First-principles data

LaCuSbCl (R3m)
functional: PET-MAD-S 1.6 (machine-learned potential)
remark: without LO-TO splitting
ω_max(Γ): 302 cm^-1

KTiOSe (Pmm2), +0.75% (100) biaxial strain
functional: PBEsol
lattice parameter a: 3.474 Å
b-axis lattice constant: 4.279 Å
c lattice constant: 6.280 Å
calculated density: 3.236 g/cc
⟨dNN⟩: 2.242 Å
smallest first-neighbour distance of oxygen: 1.914 Å

Sr2TiMnO6 (P4/mmm), P4/mmm atomic arrangement with 67% mixed pairs
functional: PBE
largest on-site spin moment: 2.489 μ_B

CuBiS2 (Pnma)
functional: PBEsol
lattice parameter a: 6.164 Å
b-axis lattice constant: 3.884 Å
c lattice constant: 14.18 Å
calculated density: 6.585 g/cc
⟨dNN⟩: 2.352 Å
lab value: a = 6.141, b = 3.919, c = 14.524 Å (diffraction, on the paper's own axes), density = 6.38 g/cm³ (emplectite, 298 K, specific gravity)

V3B4 (Immm), -1.6% (001) biaxial strain
functional: PBEsol
longest B–neighbour distance in the first coordination sphere: 1.737 Å
out-of-plane strain normal to (001): 0.618 %

GeSi3 (R3m), at 4 GPa
functional: B3PW91
theoretical smallest direct gap: 2.415 eV

TiP (P6_3/mmc)
functional: PBE
net magnetic moment μ: 0.12 μB per atom

CuRh2N2Cl2 (R3m)
functional: PET-OMAD-S (machine-learned potential)
E_f: 0.10 eV/atom

MnAuP (P-62m)
functional: SCAN
net magnetic moment μ: 1.39 μB per atom

Ta5Nb (P2/m), -1.2% uniaxial strain along [001]
functional: PBEsol
volume per atom: 17.6 Å3/atom

Hf2Zr2TiSe10 (R-3m)
functional: PBEsol
DOS near EF (about ±0.4 eV): 0.420 states/eV per atom

Ru2MoSi6 (I4/mmm)
functional: MACE-MPA-0 (machine-learned potential)
lowest zone-center optical phonon frequency (negative if imaginary): 87.07 cm^-1

LiLa2RuO6 (P21/c), +0.75% uniaxial strain along [010]
functional: MACE-MPA-0 (machine-learned potential)
remark: not the ground state
strain-induced change in total energy: 0.154 meV atom⁻¹
axial stress under uniaxial loading (tensile positive): 0.503 GPa

GaAlB2N4 (P3m1), at 2 GPa
functional: PBEsol
DOS near EF (about ±0.2 eV): 0.172 states/eV per atom

Zr4AlN3 (P6_3/mmc), in the unit cell of Ti4AlN3
functional: PBE
remark: without LO-TO splitting
ω_max(Γ): 705 cm^-1

Fe3Ni2 (C2/m), -2.25% uniaxial strain parallel to [001]
functional: PBEsol
longest Ni–neighbour distance in the first coordination sphere: 2.816 Å
average lateral strain: 0.409 %

4H-ZnS, +1.6% (0001) biaxial strain
functional: PBEsol
lowest zone-center optical phonon frequency (negative if imaginary): 52.57 cm^-1
relative permittivity εr (electronic contribution, averaged over directions): 6.042
n_avg (long-wavelength limit, mean over directions): 2.458
lab value: unstrained ZnS (cubic, F-43m): electronic permittivity = 5.1 (298 K); unstrained ZnS (sphalerite, F-43m): refractive index = 2.35 (at 589 nm)

B3PAs2 (Imm2)
functional: PET-MAD-S 1.6 (machine-learned potential)
volume per atom: 13.0 Å3/atom

ordered Sn0.75Si0.25O2 (R-3)
functional: PBEsol
εs: 26.8

ScLuAl2O6 (Pmma), pressurized to 6 GPa
functional: PBE
mh* (harmonic average over directions): 1.138 m_0

alpha-Ti (P63/mmc)
functional: r²SCAN
DOS near EF (about ±0.2 eV): 0.836 states/eV per atom
⟨vF⟩: 3.344 10⁵ m/s

defect chalcopyrite CdIn2Te4 (I-4), +1.6% axial strain along [001] at fixed cross-section
functional: PBEsol
lowest zone-center optical phonon frequency (negative if imaginary): 45.25 cm^-1

GeBi2S2Te2, atomically thin sheet, uniaxially strained in-plane by +1.6%, normal to a shortest lattice vector
functional: PBEsol
remark: doubtful
electron affinity (EA): 4.90 eV

ordered Cd0.5Zn0.5S (P-4m2)
functional: HSE06@PBE
theoretical Eg: 2.42 eV

Pt4SiGe3 (Pm), +1% biaxial strain in the (001) plane
functional: r²SCAN
lattice parameter a: 5.804 Å
b-axis lattice constant: 3.712 Å
c lattice constant: 6.040 Å
calculated density: 13.10 g/cc
⟨dNN⟩: 2.465 Å
smallest first-neighbour distance of platinum: 2.395 Å

Y2AgGa (P4/mmm), pressurized to 3 GPa
functional: PET-OMat-S (machine-learned potential)
lowest zone-center optical phonon frequency (negative if imaginary): 98.79 cm^-1

WO3 (Pm-3m)
functional: WC
remark: without LO-TO splitting
ω_max(Γ): 579 cm^-1

SrCaRu2O6 (Imm2), +1.5% uniaxial strain parallel to [100]
functional: SevenNet-l3i5 (machine-learned potential)
volume per atom: 12.3 Å3/atom

AuCu2Sn (F-43m)
functional: SevenNet-l3i5 (machine-learned potential)
lowest zone-center optical phonon frequency (negative if imaginary): 65.13 cm^-1

Fe2Co3Pt3 (P-4m2), in the unit cell of Fe2Co3Ni3
functional: PBE
net magnetic moment μ: 1.20 μB per atom

tetragonal perovskite PbTiO3, +0.8% (001) biaxial strain
functional: PET-MAD-S 1.6 (machine-learned potential)
remark: without LO-TO splitting
ω_max(Γ): 687 cm^-1
lab value: unstrained PbTiO3 (tetragonal, P4mm): highest zone-centre phonon = 794 cm⁻¹ (single crystal, A1(LO3) mode, Raman)

BaAu4S6 (R-3m)
functional: PBE
calculated density: 4.972 g/cc
⟨dNN⟩: 2.513 Å
lattice parameter a: 7.829 Å
c lattice constant: 21.10 Å
Ba-site bond length averaged over the 6 nearest neighbours: 3.193 Å